Simulation summary

YRu₂GeSi in I4mm, #107, under biaxial strain of +2% in the (001) plane / r2SCAN (remark: without LO-TO splitting) / highest-frequency Γ mode without LO–TO splitting: 377 cm-1
MgGa2Se4 in P-42m / LDA (remark: without LO-TO splitting) / highest-frequency Γ mode without LO–TO splitting: 312 cm-1
H₅NBr₂ in Imm2, #44 / r2SCAN+D3(BJ) (remark: without LO-TO splitting) / highest-frequency Γ mode without LO–TO splitting: 3289 cm-1
chalcopyrite AgAlS₂ in I4̄2d, #122, +2% axial strain in the [001] direction / r2SCAN (remark: without LO-TO splitting) / highest-frequency Γ mode without LO–TO splitting: 439 cm-1
Sr₂ZnO₂Br₂ in C2/m, #12 / r2SCAN (remark: without LO-TO splitting) / highest-frequency Γ mode without LO–TO splitting: 696 cm-1
Al₅Ge in Cmmm, #65 / PBEsol (remark: without LO-TO splitting) / highest-frequency Γ mode without LO–TO splitting: 309 cm-1
Ta₂GaC MAX phase in P6₃/mmc, #194, under biaxial strain of -2.4% in the (0001) plane / HSE06 (remark: without LO-TO splitting) / highest-frequency Γ mode without LO–TO splitting: 718 cm-1
CuGe₂As₃ in Cc, #9 / PBEsol (remark: without LO-TO splitting) / highest-frequency Γ mode without LO–TO splitting: 270 cm-1
full-Heusler Co₂FeAl, +1.5% axial strain in the [111] direction / EAM (force field) (remark: without LO-TO splitting) / highest-frequency Γ mode without LO–TO splitting: 341 cm-1
Zr₂N in P4₂/mnm, #136 / HSE06 (remark: without LO-TO splitting) / highest-frequency Γ mode without LO–TO splitting: 556 cm-1
InGa₂AlP₂As₂ in Cm, #8 / PBEsol (remark: without LO-TO splitting) / highest-frequency Γ mode without LO–TO splitting: 417 cm-1
Hf2FeRh in P4/mmm / r2SCAN (remark: without LO-TO splitting) / highest-frequency Γ mode without LO–TO splitting: 211 cm-1
ZrTe₂ in R3̄m, #166 / HSE06+D3(BJ) (remark: without LO-TO splitting) / highest-frequency Γ mode without LO–TO splitting: 234 cm-1
ScNbO₄ in C2/m, #12, under biaxial strain of +0.8% in the (001) plane / r2SCAN (remark: without LO-TO splitting) / highest-frequency Γ mode without LO–TO splitting: 862 cm-1
Ca₆Al₂O in C2/m, #12 / PBEsol (remark: without LO-TO splitting) / highest-frequency Γ mode without LO–TO splitting: 358 cm-1
Li₂TeS₃ in Cc, #9 / PBEsol (remark: without LO-TO splitting) / highest-frequency Γ mode without LO–TO splitting: 348 cm-1; vs experiment: Li2TeS3 (P21/c): highest zone-centre phonon 364 cm⁻¹ (powder, FT-Raman spectroscopy)